Simulation summary

We ran r2SCAN on the point defect Zn_Al in AlIn2AsSb2 [P3m1] (1 in 4) and found that its unit-cell edge length a is 4.392 Å, its lattice parameter c is 11.02 Å, its average of the 4 shortest interatomic distances from the doping site is 2.625 Å and its relative variation of the volume per atom is -0.891 %.
We ran r2SCAN on the neutral point defect V_Se (site 3 of 3) in ordered MoS1.25Se0.75 [P3m1] (36-atom cell, from the pure elements) (remark: doubtful: it includes the strain energy of another functional's geometry) and found that its formation energy is 2.4 eV.
We ran PBE on Pd (palladium) [Fm-3m] and found that its mean atomic volume is 15 Å³/atom. Measurements on it find a volume of 14.75 Å³/atom (diffraction).
When a (11-20) slab of Al4GaAs4Sb [R3m] (6.2 Å film) is calculated with PBE, the specific surface energy is 0.6 J m-2.
We ran PET-MAD-S 1.6 (machine-learned potential) on the point defect La_Sr in trigonal strontium digermanide (1 in 9) and found that its substitution energy E_sub is -0.1 eV.
When SnPb4S3Te2 [Fmm2] is calculated with SCAN, the calculated energy of the lowest unoccupied state relative to the highest occupied state is 0.118 eV.
We ran RPBE on a (100) slab of Ta2Se [P4/nmm] (6.7 Å film) and found that its average DOS within approximately ±0.2 eV of the Fermi level is 0.836 states/eV per atom.
When the neutral point defect N_i in Ti2CN [Pmm2] (32-atom cell) is calculated with PBE, the average DOS within approximately ±0.4 eV of the Fermi level is 0.590 states/eV per atom.
When the point defect Ta_W in Li2WO4 (lithium tungsten oxide) [Fd-3m] (1 in 4) is calculated with PBE+U, the total spin moment per cell is 1 Bohr magnetons and the maximum site-projected spin moment is 0.165 Bohr magnetons.
When a sheet of tetragonal bismuthyl bromide [P4/nmm] (3 layers) is calculated with r2SCAN, the EA is 4.8 eV.
We ran PBEsol on α-tantalum hemicarbide and found that its unit-cell edge length a is 3.098 Å and its lattice parameter c is 4.924 Å. In the lab, it shows a = 3.091 Å (α, hexagonal).
When PtNa2C2 [P-3m1] is calculated with HSE06@PBE, the calculated band gap is 1.0 eV.